Calculated properties

compound  space group  theory  remark  result  observed
Cu2MnAl Heusler alloy  -  r2SCANh  -  lattice constant a 5.923 Å  a = 5.96 Å (bcc, 298 K)
KIn(TeO3)2  Pnma  r2SCAN  -  lattice constant a 13.387 Å; lattice constant b 5.852 Å; lattice constant c 8.313 Å  a = 13.304, b = 5.834, c = 8.251 Å (298 K, diffraction, on the paper's own axes)
BSb  F-43m  r2SCAN  -  lattice constant a 5.246 Å  -
B2 MgAg  Pm-3m  BLYP  -  lattice constant a 3.379 Å  a = 3.31 Å (CsCl type, 298 K)
O3-LiCoO2  -  PBE+U  -  lattice constant a 2.841 Å; lattice constant c 14.136 Å  a = 2.818, c = 14.066 Å (diffraction)
cubic Laves phase ScCo2  -  r2SCAN  -  lattice constant a 6.903 Å  a = 6.921 Å (C15 Cu2Mg type)
Na2In2GeS6  Cc  AM05  -  lattice constant a 12.115 Å; lattice constant b 8.055 Å; lattice constant c 12.416 Å; cell angle β 108.24 degrees  a = 12.165, b = 7.821, c = 12.236 Å (single crystal, 293 K, single-crystal X-ray diffraction, on the paper's own axes)
AuCu3-type TmIn3  -  r2SCAN0  -  lattice constant a 4.562 Å  a = 4.455 Å (diffraction)
iron phosphide (Fe3P)  I-4  revPBE  -  lattice constant a 9.113 Å; lattice constant c 4.403 Å  a = 9.11, c = 4.458 Å (D0_e)
PtPb  P63/mmc  r2SCAN+rVV10  -  lattice constant a 4.294 Å; lattice constant c 5.496 Å  a = 4.25, c = 5.46 Å (NiAs type (B8))
potassium zinc tin selenide (K2ZnSn2Se6)  P4/ncc  SCAN  -  lattice constant a 8.247 Å; lattice constant c 19.610 Å  a = 8.151, c = 19.57 Å (293 K, diffraction)
B2 TmCd  -  OFR2  -  lattice constant a 3.638 Å  a = 3.645 Å (diffraction)
K2SiO3  P2_1/c  HSE06  it relaxed far from the starting structure  lattice constant a 6.265 Å; lattice constant b 13.208 Å; lattice constant c 15.779 Å; cell angle β 108.14 degrees  -
Rb2TeI6  Fm-3m  PBE0  -  lattice constant a 11.816 Å  -
D022 TaAl3  I4/mmm  optB86b-vdW  -  lattice constant a 3.845 Å; lattice constant c 8.537 Å  a = 3.84 Å (tI8)
V2AlC MAX phase  P6_3/mmc  HSEsol  -  lattice constant a 2.857 Å; lattice constant c 12.918 Å  a = 2.91, c = 13.1 Å (MAX phase, single crystal)